Crystal & Space group & Case & Method & Result & expt. \\
\hline
NiPdAu2Sb8 & I4/mmm & - & HSEsol & average volume per atom 24 Å^3/atom & - \\
MgZn2O3 & I-4m2, tetragonal & - & PBEsol & computed Eg 1.4 eV & MgZn2O3 (alloy, P63mc): band gap = 3.99 eV (film, optical transmission) \\
PdCu4Sn & F-43m, cubic & - & SCAN & average volume per atom 13 Å^3/atom & - \\
Sc2SbBi & P63/mmc, hexagonal & +0.5% biaxial strain in the (0001) plane & PBEsol & average volume per atom 26 Å^3/atom & - \\
Ca4RuN4 & P-1, triclinic & - & SevenNet-0 (machine-learned potential) & average volume per atom 16 Å^3/atom & - \\
NaMgTeI & P3m1, trigonal & - & PBEsol & bulk modulus 23 GPa & - \\
YCd2PO6 & R-3, rhombohedral & - & evGW0@r2SCAN & computed smallest direct gap 3.946 eV & - \\
RhCu2In & P4/mmm, tetragonal & - & LDA & E_form -0.2 eV/atom & - \\